DFT results

formula & space group & case & functional & remark & result & measured \\
\hline
LaBiGa$_{2}$O$_{6}$ & R3 & - & DFT (PBEsol) & - & electron effective mass 0.46 m0 & - \\
ordered Mo$_{0.75}$W$_{0.25}$N$_{2}$ & P$\bar{6}$m2 & - & hybrid DFT (HSE06) & - & elastic modulus C$_{33}$ 1088 GPa; elastic modulus C$_{44}$ 240.2 GPa; highest Gamma-point phonon wavenumber of the calculated cell 1164 cm-1; ΔH$_{mix}$ relative to MoN$_{2}$ (P$\bar{6}$m2) and WN$_{2}$ (P$\bar{6}$m2) -1.653 meV/atom; Poisson's ratio ν$_{H}$ in the Hill approximation 0.236; longitudinal sound speed in the polycrystalline material 8.995 km s⁻¹ & - \\
LaAuCu$_{4}$ & F$\bar{4}$3m & - & hybrid DFT (HSE06) & - & lowest optical-branch frequency at the BZ center (negative for an imaginary mode) 75.64 cm-1 & - \\
Rb3KSe2 & P-4m2 & - & HSEsol & - & calculated E$_{gap}$ 2.58 eV & - \\
Sr$_{6}$S$_{5}$Se & C2/m & +0.75% isotropic strain within the (001) plane & r2SCAN+D3(BJ)-ATM & - & energy relative to the unstrained structure 0.922 meV/atom; mean biaxial stress (tension positive) 0.704 GPa & - \\
CdBe$_{3}$S$_{3}$Se & Pmm2 & - & hybrid DFT (HSE06) & - & calculated E$_{gap}$ 3.53 eV & - \\
Mg$_{4}$Te$_{5}$O$_{3}$ & R3 & - & DFT (LDA) & - & calculated E$_{gap}$ 0.17 eV & - \\
K$_{4}$ZnSb$_{2}$ & R$\bar{3}$m & -1% isotropic strain within the (10$\bar{1}$0) plane & DFT (PBEsol) & doubtful & mean electronic dielectric constant ε$_{∞}$ 5.308; orientationally averaged refractive index in the long-wavelength limit 2.304 & - \\
RbNaAuBi & Ama2 & - & DD-r2SCANH & - & calculated lowest direct band-gap energy E$_{dir}$ 1.371 eV & - \\
face-centered cubic Pt & - & +0.5% isotropic strain within the (110) plane & WC & - & cell volume per atom 15.2 A^3/atom & unstrained Pt (Fm-3m): volume 15.09 Å³/atom (diffraction) \\
KAgZn3S4 & Cm & - & AM05 & doubtful: it includes the strain energy of another functional's geometry & formation energy from the elements -0.64 eV per atom & - \\
Ta$_{4}$ZnC$_{2}$P & P$\bar{6}$m2 & - & MS-B86bl & - & cell volume per atom 13.9 A^3/atom & - \\
Mg3SSe2 & Immm & - & hybrid DFT (HSE06) & - & calculated E$_{gap}$ 2.90 eV & - \\
double perovskite Ba$_{2}$ScNbO$_{6}$ & Fm$\bar{3}$m & - & DFT (r2SCAN) & - & cell volume per atom 14.0 A^3/atom & - \\
CaHP & Pnma & - & optB86b-vdW & - & calculated lowest direct band-gap energy E$_{dir}$ 0.683 eV & - \\
MgSnF$_{6}$ & Fm$\bar{3}$m & - & PBEsol+D3(BJ)-ATM & - & electron effective mass 0.61 m0 & - \\
ordered In$_{0.5}$Ga$_{0.5}$S$_{0.5}$Se$_{0.5}$ & R3m & -3% isotropic strain within the (0001) plane & rev-vdW-DF2 & - & cell volume per atom 24.5 A^3/atom & - \\
HgGa$_{4}$Sb$_{4}$Te & R3m & +1% strain applied along the [11$\bar{2}$0] axis & PET-OMat-S (machine-learned potential) & - & lowest optical-branch frequency at the BZ center (negative for an imaginary mode) 21.03 cm-1 & - \\
Rb$_{3}$TeF & Pm$\bar{3}$m & +3% isotropic strain within the (001) plane & hybrid DFT (HSE06) & - & cell volume per atom 35.8 A^3/atom & - \\
CaCuTeF & P4/nmm & -0.75% biaxial strain in the (001) plane & DFT (PBEsol) & without LO-TO splitting & highest phonon wavenumber at q = 0 (without LO–TO splitting) 294 cm-1 & - \\
CdSnGeO$_{4}$ & Pmc2$_{1}$ & - & hybrid DFT (HSE06) & without LO-TO splitting & highest phonon wavenumber at q = 0 (without LO–TO splitting) 675 cm-1 & - \\
Ni$_{6}$BiSb & Cmmm & - & MACE-MPA-0 (machine-learned potential) & - & incompressibility 145 GPa & - \\
beta-cristobalite SiO2 & I-42d & - & Tersoff (force field) & - & lowest optical-branch frequency at the BZ center (negative for an imaginary mode) 140.1 cm-1 & - \\
ordered LaSn$_{0.25}$Ge$_{0.75}$ & Cm & -1% isotropic strain within the (010) plane & WC & - & calculated E$_{gap}$ 0.00 eV & - \\
Sr2PoS & P4/mmm & - & DFT (PBEsol) & - & highest Gamma-point phonon wavenumber of the calculated cell 164.1 cm-1; ΔH$_{mix}$ relative to SrPo (Fm$\bar{3}$m) and SrS (Fm$\bar{3}$m) 147.7 meV/atom & - \\
Sr4PbTe5 & I4/m & - & DFT (r2SCAN) & - & cell volume per atom 37.2 A^3/atom & - \\
ScRuSi & P$\bar{6}$2m & - & DFT (LDA) & doubtful: it includes the strain energy of another functional's geometry & formation energy from the elements -0.96 eV per atom & - \\
AuPS$_{2}$ & Pm & +2% isotropic strain within the (100) plane & HSE06+D3 & - & lattice constant a 5.416 angstrom; lattice parameter b 3.279 angstrom; cell parameter along the c axis 5.651 angstrom; mass density 5.149 g/cc; nearest-neighbor distance averaged over all atoms 2.113 angstrom; minimum first-shell distance around P 1.997 angstrom & - \\
SrAgCuSi$_{2}$ & I$\bar{4}$m2 & - & r2SCAN+SOC & - & cell volume per atom 18.8 A^3/atom & - \\
Hf2MoIn & P4/mmm & - & rSCAN & - & cell volume per atom 19.9 A^3/atom & - \\
C15 NbCo$_{2}$ & Fd$\bar{3}$m & - & DFT (PBEsol) & - & density of states N(E) averaged over approximately E$_{F}$ ± 0.2 eV 1.564 states/eV per atom & - \\
CaBi$_{2}$O$_{6}$ & P$\bar{3}$1m & - & rVV10 & - & electron effective mass 0.33 m0 & - \\